First-principles data

Formula  Space group  Case  Theory  Result  measured
SnSiO4  Pmn21  +0.5% biaxial strain in the (001) plane  PBE+D3  electron effective mass m* 0.27 mₑ  -
ordered ZnSe0.25Te0.75  Pm, No. 6  -  DFT (r2SCAN)  calculated E_gap 1.33 eV  -
ordered W0.6Mo0.4Si2  C2/m, No. 12  -  DFT (PBEsol)  smallest first-neighbour distance of silicon 2.578 Å; first-shell Si bond distance (max.) 2.625 Å  -
α-NaFeO2-type LiInSe2  R-3m  on the lattice of LiGdSe2  DFT (PBEsol)  calculated E_gap 0.72 eV  unstrained LiInSe2 (Pna21): band gap = 2.83 eV (298 K)
Ge4Sn  I-4m2  -  GFN1-xTB (tight binding)  elastic tensor component C44 33.95 GPa; Voigt-Reuss-Hill Poisson ratio ν_VRH 0.317; empirically predicted hardness H_V 4.260 GPa; polycrystalline longitudinal elastic wave velocity v_l 4.469 km/s; S-wave velocity of the polycrystalline material 2.314 km/s; Debye temperature from elastic constants 261.0 K  -
tetragonal strontium hafnate  -  -  PET-MAD-S 1.6+D3(BJ) (machine-learned potential)  cell volume per atom 13.5 A^3/atom  -
TiPtS2Se2  P3m1  on the lattice of SnPtS2Se2  PBE+D3(BJ)  average nearest-neighbour interatomic distance 2.506 Å; average of the 6 shortest interatomic distances from the Ti site 2.497 Å  -
NaAuBr3  C2/m  -  DFT (PBE)  formation energy per atom -0.80 eV atom⁻¹  -
BiAsSe2Te  -  2D sheet, +2% biaxial strain in its plane  DFT (PBE)  average nearest-neighbour interatomic distance 2.842 Å; thickness between the outermost atoms 6.930 Å; smallest first-neighbour distance of tellurium 3.016 Å; first-shell Te bond distance (max.) 3.272 Å  -
MgPbBi2  P4/mmm  -1.2% biaxial strain in the (001) plane  PET-OMAD-S (machine-learned potential)  elastic strain energy 0.938 meV per atom; mean in-plane stress σ_∥ (positive = tensile) -0.435 GPa  -
PbFCl-type BaFI  -  +0.8% uniaxial strain along [100]  DFT (PBEsol)  cell volume per atom 27.8 A^3/atom  unstrained BaFI (P4/nmm): volume = 28.74 Å³/atom (diffraction)
Hf2ZrNb2N5  Immm  +0.75% biaxial strain in the (001) plane  DFT (PBEsol)  cell volume per atom 11.2 A^3/atom  -
HfGeO4  P-4m2  -  GW (G₀W₀@PBE)  calculated minimum direct energy gap 2.099 eV  -
Sr3EuSi8  R32, No. 155  -  DFT (PBE)  ρ 3.815 g/cm3; average nearest-neighbour interatomic distance 2.671 Å; a-axis lattice constant 9.224 Å; lattice parameter c 11.33 Å; average of the 8 shortest interatomic distances from the Eu site 3.252 Å  -
TiSn2S6  P-3m1, No. 164  -  PET-OMat-S+D3(BJ) (machine-learned potential)  min. optical phonon freq. at Γ (imag. as negative) -47.83 cm^-1  -
2H-gallium phosphide  -  -  GFN1-xTB (tight binding)  cell volume per atom 22.5 A^3/atom  GaP (F-43m): volume = 20.24 Å³/atom (diffraction)